Ru5GeSi2 (P2/m, monoclinic), ε_biax = -2% in the (100) plane; PBE; energy relative to the unstrained cell 12.18 meV/atom; mean in-plane stress, positive in tension -7.248 GPa
10H-SiC (P3m1, trigonal), uniaxial [1-100] strain of +3.6%, laterally clamped; GFN1-xTB (tight binding); electron effective mass 0.62 electron masses; vs measured: unstrained SiC (phase not stated): electron mass = 0.6 m_e
ordered In0.5Ga0.5P0.25Sb0.75 (Amm2, orthorhombic), ε_biax = +2.4% in the (001) plane; PBEsol; energy relative to the unstrained cell 6.946 meV/atom; mean in-plane stress, positive in tension 1.566 GPa
CoFe (P-3m1, trigonal), ε_biax = -1.5% in the (10-10) plane; MACE-MPA-0 (machine-learned potential); volume 11.6 Å³ per atom; vs measured: unstrained CoFe (Pm-3m): volume = 11.66 Å³/atom (diffraction)
CoNiGeSi (P21, monoclinic); PET-OMat-S (machine-learned potential); volume 12.0 Å³ per atom
ordered In0.2Ga0.8As (I-4, tetragonal); r2SCAN; electron effective mass 0.04 electron masses
Mn2ZnAl (P4/mmm, tetragonal), +1.6% strain applied along the [001] axis; PBE; magnetic moment 1.27 μB per atom
ordered Hf0.25Zr0.25Ti0.5S2 (Pm, monoclinic), ε_biax = -2.4% in the (001) plane; GFN1-xTB (tight binding) (remark: doubtful: it relaxed to a cell whose proportions differ from the given one's by over 8%); volume 18.1 Å³ per atom
SnSi2 (I-4m2, tetragonal), ε_biax = -1.6% in the (110) plane; PET-MAD-S 1.6 (machine-learned potential) (remark: without LO-TO splitting); highest zone-center phonon 452 cm⁻¹
ordered In0.4Ga0.6P (R3m, rhombohedral), ε_biax = -2.25% in the (0001) plane; PBE; hole mass (harmonic mean over directions) 0.211 m_e
YSc3InN5 (Cm, monoclinic), +1.2% strain applied along the [010] axis; r2SCAN; electron effective mass 0.40 electron masses
RuCo11 (Pmm2), -3% biaxial strain in the (001) plane; PBE; lattice constant a 2.445 Å; lattice constant b 11.80 Å; lattice constant c 4.475 Å; density 9.641 g/cm³; mean distance to the nearest neighbour 2.419 Å; shortest distance from Co to its first shell of neighbours 2.400 Å